| Compound | Space group | System | Theory | Calculated electronic band gap [eV] | measured |
|---|---|---|---|---|---|
| MoP2 | Cmc21 | +2% biaxial strain in the (100) plane, other dimensions held | HSE06 | 0.0 | unstrained MoP2 (orthorhombic Cmc21): band gap 0 eV (metallic, no gap) |
| GaMn2Re | Fm-3m, No. 225 | - | HSE06 | 0.0 | - |
| Ta3MgC | Pm-3m, No. 221 | - | HISS+SOC | 0.0 | - |
| Ti4W2C5Si | P3m1, No. 156 | - | r2SCAN+SOC | 0.0 | - |
| Na3TeF | Pm-3m | at 4 GPa | GW (G0W0 from LDA) | 4.4 | - |
| Bi2Sr2Se7 | Imma, No. 74 | - | HSE06 | 0.0 | - |
| CdZnCa8Ba2 | I4/mmm, No. 139 | - | HSE06 | 0.0 | - |
| InAgC4N4 | P-43m, No. 215 | at 6 GPa | B3PW91 | 5.9 | - |
| Pd2Re | Cmcm, No. 63 | lattice parameters set to ReNi2 values | LDA | 0.0 | - |
| Cd3ZnSSe2Te | Cm, No. 8 | uniaxial [010] strain of +1% | PBEsol | 0.5 | - |
| Ca3Al2GaSi2TaO14 | C2, No. 5 | - | HSE06 | 6.2 | - |
| Ti2WMoSi4 | Pmm2, No. 25 | - | HISS | 0.0 | - |
| AlInLi2S2Se2 | P1, No. 1 | - | PBEsol | 2.4 | - |
| NiO2F2 | P-1, No. 2 | uniaxial [010] strain of -2.4% | r²SCAN | 1.0 | - |
| Zn3HgS4 | Cm, No. 8 | - | HSE06 | 2.2 | - |
| PtRhRuW | Pmmm, No. 47 | lattice parameters set to NbRuRhPt values | HSE06 | 0.0 | - |
| TlYSe2 | P63/mmc, No. 194 | -2% (0001) biaxial strain | DD-PBE0 | 1.9 | - |
| Ge2Si | I41/amd, No. 141 | (110) in-plane biaxial strain of +2%, no out-of-plane cell relaxation | r²SCAN | 0.6 | - |
| CuLaO2 | P63/mmc, No. 194 | - | HSE06 | 3.9 | - |
| Au3Na2KSbP | R3m, No. 160 | - | SOGGA11-X | 2.1 | - |
| Al2Ga3As3P2 | Cm, No. 8 | shear strain of +1.5% between the [001] and [010] directions | HSE06 | 2.0 | - |
| SrAlZn2Si2 | P-3m1 | - | optB86b-vdW | 0.0 | - |
| TiSi2C3 | I-4m2, No. 119 | uniaxial [001] strain of +1.5% | HSE06 | 1.6 | - |
| CdF2 | Pnma, No. 62 | - | HSE06 | 5.1 | CdF2 (cubic fluorite, Fm-3m): band gap 8.0 eV |
| Cu2Al2TeSeS2 | P1 | - | HSE06 | 2.4 | - |
| Pb4Se2STe | Cmmm | - | HSE06 | 0.7 | - |
| GaScN2 | R-3m, No. 166 | at 2.5 GPa | M05-2X | 5.6 | - |
| AlInNa2Se4 | I-4, No. 82 | - | AM05 | 2.0 | - |
| InN | F-43m, No. 216 | -1.6% (001) biaxial strain | PBEsol | 0.0 | unstrained InN (zincblende, F-43m): band gap 0.61 eV (direct) |
| Mg3SSe2 | Immm, No. 71 | at 2.5 GPa | r²SCAN | 2.7 | - |
| Ra2LaMoO6 | Fm-3m | -1% biaxial strain in the (001) plane | HSE06 | 0.0 | - |
| TiCuAl2 | Imm2 | on the lattice of CoCuAl2 | HSEsol | 0.0 | - |